First-principles data

Formula, Space group, Case, experimental value, Functional, Remark, Result
LaYbH2O4, Pm, "-2.4% biaxial strain in the (100) plane, other dimensions held", -, DFT-PBEsol, -, onset of strong absorption (10 per μm) 5.008 eV; reflectance at 589 nm 12.35 %; refractive index at 589 nm 2.084; extinction coefficient at 589 nm 0.000; refractive index at 193 nm 2.453; extinction coefficient at 193 nm 0.867
ZrAl2BaO6, "P21/c, no. 14", +2.4% biaxial (001) strain at constant perpendicular cell length, -, MACE-MPA-0 (machine-learned potential), -, "energy relative to the unstrained cell 12.65 meV/atom; mean in-plane stress, positive in tension 5.681 GPa"
In3NP2, "P3m1, no. 156", +0.8% (0001) biaxial strain, -, DFT-r2SCAN, -, volume 22 Å³ per atom
Sn6Ag3Ni2Co, "Pm, no. 6", -, -, DFT-r2SCAN, -, energy of formation 0.2 eV per atom
Se, "C2/c, no. 15", -0.5% (001) biaxial strain, -, r2SCAN+D3(BJ), -, longest distance from Se to its first shell of neighbours 2.367 Å; strain normal to the (001) plane 0.354 %
ZrIrTe4, "P2/m, no. 10", -, -, rVV10, -, elastic Debye temperature 133.8 K
PbIr3Ca2, "R-3m, no. 166", -, -, vdW-DF-cx, -, density of states within about 0.2 eV of the Fermi level 0.917 states/eV per atom
SnCuPd2, "P4/mmm, no. 123", -, -, vdW-DF3-opt1, without LO-TO splitting, top optical phonon 205 cm⁻¹
NiZrSi3, "Cmmm, no. 65", -, -, vdW-DF-cx, -, density of states within about 0.2 eV of the Fermi level 0.205 states/eV per atom
TiPd3Si5, Imm2, -, -, mBEEF, -, volume 16 Å³ per atom
GaCoRuV, "P4mm, no. 99", -, -, DFT-r2SCAN, -, volume 13 Å³ per atom
Cd3BeMg2Te6, "P3m1, no. 156", -0.5% (0001) biaxial strain, -, DFT-HSE06, -, "calculated smallest direct gap 1.966 eV; hole mass (harmonic mean over directions) 0.348 m_e; energy relative to the unstrained cell 0.438 meV/atom; mean in-plane stress, positive in tension -0.359 GPa"
CuC2N3, "Cmcm, no. 63", uniaxial strain ε = -2% along [001], -, HSE06+D3, -, calculated band gap 4.0 eV
Sc4RuFe, I422, at 4 GPa, -, DFT-PBEsol, -, calculated band gap 0.0 eV
antiperovskite SnBa3O, -, +3.6% (110) biaxial strain, unstrained SnBa3O (Pm-3m): volume = 32.34 Å³/atom (diffraction), MACE-MPA-0 (machine-learned potential), -, volume 35 Å³ per atom
Sc4CGa2, "I4/mmm, no. 139", -, -, DFT-HSE06, -, volume 19 Å³ per atom